PBE run on Pb2NbTiO6 in P4/mmm finished: magnetic moment per atom = 0.01 Bohr magnetons per atom
PBE run on LaNbInC in P63mc finished: density = 7.407 g/cm^3, average nearest-neighbor distance ⟨dNN⟩ = 2.530 Å, a-axis length = 3.345 Å, length of lattice vector c = 16.59 Å, average La-site bond length (3 nearest neighbors) = 2.637 Å
Stillinger-Weber (force field) run on greenockite (CdS), under biaxial strain of +3% in the (0001) plane finished: lowest optical phonon frequency at Γ (imaginary shown as negative) = 94.81 cm^-1
PBE run on wurtzite ZnS, [11-20], [1-100] shear strain component = +2.4% (remark: without LO-TO splitting) finished: highest optical phonon frequency at Γ = 322 cm^-1 [experiment: unstrained ZnS (F-43m): highest zone-centre phonon 277.5 cm⁻¹ (16 K, Raman scattering)]
BLYP run on Ca2SbNbO6 in P4/mmm finished: cell volume per atom = 14.9 Å³ per atom
LDA run on half-Heusler ZrNiSn in F-43m, under biaxial strain of -1% in the (001) plane finished: lowest optical phonon frequency at Γ (imaginary shown as negative) = 200.7 cm^-1
LDA run on Al3B5P8 in Pmm2 finished: directionally averaged hole effective mass (harmonic mean) = 0.459 mₑ
spline MEAM (force field) run on Ti in P6/mmm, +1% uniaxial strain along [11-20] finished: energy relative to the unstrained structure = 0.659 meV atom⁻¹, axial stress under uniaxial loading (tensile positive) = 1.236 GPa
PET-OMat-S (machine-learned potential) run on Hf3VO8 in Cmmm finished: cell volume per atom = 10.5 Å³ per atom
LDA run on NbPtSe2Te2 in P3m1 (remark: doubtful: it includes the strain energy of another functional's geometry) finished: formation energy from the elements = -0.44 eV atom⁻¹
PBE run on Fe5Co4Pd in P4/mmm, under biaxial strain of -1% in the (001) plane finished: cell volume per atom = 11.9 Å³ per atom
MS2 run on Be2YN2Cl in P-6m2 finished: calculated direct gap Eg,dir = 1.921 eV
MACE-MPA-0 (machine-learned potential) run on rutile VO2 in P42/mnm (remark: doubtful: it relaxed to a cell whose proportions differ from the given one's by over 8%) finished: bulk modulus B0 = 210 GPa [experiment: VO2 (monoclinic M1, P21/c): bulk modulus 213 GPa (300 K, high-pressure powder XRD)]
PET-OMAD-S (machine-learned potential) run on TaWMo2P4 in Pmm2 finished: cell volume per atom = 14.5 Å³ per atom
GLLB-SC run on Ruddlesden-Popper Sr2ZrO4 in I4/mmm finished: directionally averaged hole effective mass (harmonic mean) = 1.995 mₑ
PBEsol run on RbCaHfNbO6 in F-43m finished: conduction-band effective mass = 0.49 mₑ
PET-OMat-S (machine-learned potential) run on ZrTiO4 in P-4m2, at 2.5 GPa (remark: without LO-TO splitting) finished: highest optical phonon frequency at Γ = 662 cm^-1 [experiment: ZrTiO4 (zirconium titanate, Zr/Ti disordered, Pbcn) at ambient pressure: highest zone-centre phonon 790 cm⁻¹ (powder, Raman spectroscopy)]
PET-MAD-S 1.6 (machine-learned potential) run on NaAg3I4 in P-43m, under biaxial strain of -1.5% in the (001) plane finished: cell volume per atom = 37.2 Å³ per atom
PBE run on MgZnSe2 in P3m1 finished: directionally averaged hole effective mass (harmonic mean) = 0.361 mₑ, shear modulus (VRH average) = 19.98 GPa, VRH Young's modulus = 52.87 GPa, elastic stiffness constant C11 = 78.22 GPa, elastic stiffness constant C12 = 38.46 GPa
MS2 run on orthorhombic NiSi in Pnma, +1% [010] uniaxial strain, lateral dimensions fixed finished: mean density of states in a window of roughly ±0.2 eV centred on EF = 0.245 states/eV per atom
r2SCAN run on SnGe5Si2 in R3m, (0001) plane strained biaxially by +1.5%, remaining dimensions unchanged finished: mean density of states in a window of roughly ±0.2 eV centred on EF = 0.026 states/eV per atom
PBE0@PBE run on wurtzite BP in P63mc finished: calculated Eg = 2.29 eV [experiment: BP (F-43m): band gap 2.1 eV]
PBEsol run on TiNbAl2 in P3m1 finished: mean density of states in a window of roughly ±0.4 eV centred on EF = 0.860 states/eV per atom
PBE run on KScTi2O6 in I-42m, at p = 12 GPa finished: directionally averaged hole effective mass (harmonic mean) = 1.025 mₑ
r2SCAN run on Ge2SSe3 in C2, -0.8% axial strain in the [001] direction (remark: without LO-TO splitting) finished: highest optical phonon frequency at Γ = 365 cm^-1
PBEsol run on RuB4 in Pnnm, -1.2% uniaxial strain along [100] finished: mean density of states in a window of roughly ±0.2 eV centred on EF = 0.219 states/eV per atom
PBE0@PBE run on TaNbO5 in P21/m, under biaxial strain of -1.5% in the (001) plane finished: calculated direct gap Eg,dir = 5.183 eV
GLLB-SC run on Ga3AlO6 in Cm, -2.25% biaxial strain in the (010) plane, other dimensions held finished: calculated Eg = 5.67 eV [experiment: Al0.5Ga1.5O3 (alloy, monoclinic beta, C2/m): band gap 5.15 eV (film, XPS energy loss onset)]
LDA run on MoWSe4 in P-3m1 finished: calculated direct gap Eg,dir = 1.355 eV [experiment: MoWSe4 (alloy, P63/mmc): smallest direct gap 1.56 eV (optical absorption at room temperature)]
PBEsol run on half-Heusler TiPtSn in F-43m, under biaxial strain of +3% in the (001) plane (remark: doubtful) finished: mean high-frequency relative permittivity = 20.96, isotropically averaged refractive index n(λ → ∞) = 4.578
PBE run on L21 MnCo2Sb finished: cell volume per atom = 13.6 Å³ per atom
SCAN run on HfSi2O6 in C2, under biaxial strain of +1.6% in the (001) plane finished: cell volume per atom = 15.5 Å³ per atom